MACE-MPA-0 (machine-learned potential) gives tetragonal Mg3ZnS2Se2 (space group I4/mmm, #139) (ε_[100] = +0.75%, uniaxial) an atomic volume of 19 A^3/atom.

PET-MAD-S 1.6 (machine-learned potential) gives phosgenite-type Pb2CO3Br2 (P = 2.5 GPa) an atomic volume of 19 A^3/atom. Measurements on Pb2CO3Br2 (P4/mbm) at ambient pressure find a volume of 19.67 Å³/atom (diffraction).